Compound; Symmetry; Case; Functional; Remark; Result; observed
orthorhombic LuCr2Fe10; Immm; -; PBE; -; E_form -0.01 eV atom⁻¹; -
monoclinic TiMo2SnS8; C2/m; biaxial ε∥ = +0.8%, (001) plane; GFN1-xTB (tight binding); -; computed Eg 0.00 eV; -
orthorhombic Ga2AlAs3; Imm2; biaxial ε∥ = +0.75%, (001) plane; HSE06@PBE; -; computed Eg 1.57 eV; -
M'-YTaO4; P2/c; -0.75% biaxial strain in the (001) plane; PBEsol; -; "maximum distance from Ta to its first-shell neighbors 2.204 Å; strain perpendicular to the (001) plane 0.519 %"; -
monoclinic TaVSe5; Pm; -; PBE; -; average distance from the Se site to its first coordination shell 2.536 Å; -
Fe9Pt2Pd; P4/mmm; -; PBE; -; "mean density of states in a window of roughly ±0.4 eV centred on EF 1.091 states/eV per atom; electron spin polarization in an energy window around EF -57.50 %; maximum local spin moment 2.762 Bohr magnetons"; -
Ba3SrSi8; R32; -0.8% biaxial strain in the (11-20) plane; PET-OMat-S (machine-learned potential); -; "E_strain 1.021 meV per atom; average in-plane normal stress (+ tensile, − compressive) -0.809 GPa"; -
Rh3Pb2Se2; R-3m; -; AM05; -; mean atomic volume 19.3 A^3/atom; -
MoSSe; P-6m2; -; PBE+D3(BJ); -; lowest ω_opt(Γ) (< 0 if imaginary) 33.38 1/cm; -
L10 PdPt; P4/mmm; -; revPBE; -; computed Eg 0.00 eV; -
cubic Li2Bi; Fd-3m; -; PBE; -; "ρ_calc 5.795 g/cc; mean nearest-neighbour (NN) spacing 2.989 Å; lattice constant a 7.994 Å; Li-site bond length averaged over the 6 nearest neighbours 2.826 Å"; -
TaNb3N4; P-6m2; -; PBEsol; doubtful; mean density of states in a window of roughly ±0.2 eV centred on EF 0.099 states/eV per atom; -
rock-salt AgBr; -; biaxial ε∥ = +1%, (111) plane; r2SCAN; without LO-TO splitting; highest-frequency Γ mode without LO–TO splitting 82 1/cm; unstrained AgBr (Fm-3m): highest zone-centre phonon 85 cm⁻¹ (25 K, far-infrared reflection)
orthorhombic Pb2SnSe2Te; Immm; -; MACE-MPA-0 (machine-learned potential); -; mean atomic volume 31.1 A^3/atom; -
ScGaN2; P3m1; -; PET-MAD-S 1.6 (machine-learned potential); -; E_form -1.24 eV atom⁻¹; -
α-MgSO4; -; -; r2SCAN; -; CBM effective mass 0.49 m_0; -